Calculated properties

SiGe in Pmma, no. 51, +2.4% [001] uniaxial strain; Tersoff (force field) (remark: without LO-TO splitting); highest zone-center phonon: 503 cm-1 [lab value: Si0.5Ge0.5 (diamond-type random alloy, Fd-3m): highest zone-centre phonon = 490 cm⁻¹ (film, 300 K, Raman scattering)]
TlSr in Pm-3m, no. 221; SevenNet-l3i5 (machine-learned potential) (remark: without LO-TO splitting); highest zone-center phonon: 70 cm-1
CdZnTe2 in P-4m2, no. 115, (001) biaxial strain, ε = +1.2%; bond-order (force field) (remark: without LO-TO splitting); highest zone-center phonon: 234 cm-1
Sn2GeSi in P3m1, no. 156, external pressure of 4.5 GPa; GFN1-xTB (tight binding) (remark: without LO-TO splitting); highest zone-center phonon: 387 cm-1
SnSi3O8 in C2, no. 5; SevenNet-0 (machine-learned potential) (remark: without LO-TO splitting); highest zone-center phonon: 1144 cm-1
wurtzite ZnTe in P63mc, no. 186; DFT-PBEsol (remark: without LO-TO splitting); highest zone-center phonon: 184 cm-1 [lab value: ZnTe (zinc blende, F-43m): highest zone-centre phonon = 177 cm⁻¹ (single crystal, 300 K, off-resonance Raman)]
BAlSb2 in P-4m2, no. 115, +2.4% [110] uniaxial strain; MACE-MPA-0 (machine-learned potential) (remark: without LO-TO splitting); highest zone-center phonon: 403 cm-1
GeSi5N8 in I-4, no. 82, (100) biaxial strain, ε = +4.5%; DFT-r2SCAN (remark: without LO-TO splitting); highest zone-center phonon: 904 cm-1
Sn8AgNi in C222, no. 21; SevenNet-l3i5 (machine-learned potential) (remark: without LO-TO splitting); highest zone-center phonon: 139 cm-1
Zr4CAs4 in I4/mmm, -3.6% biaxial strain in the (001) plane; PET-OMat-S (machine-learned potential) (remark: without LO-TO splitting); highest zone-center phonon: 382 cm-1
Pb2SSe in R-3m, no. 166, (0001) biaxial strain, ε = -1.5%; PET-MAD-S 1.6 (machine-learned potential) (remark: without LO-TO splitting); highest zone-center phonon: 191 cm-1
ZnMgO2 in R3m, no. 160, (0001) biaxial strain, ε = +1.6%; DFT-PBEsol (remark: without LO-TO splitting); highest zone-center phonon: 598 cm-1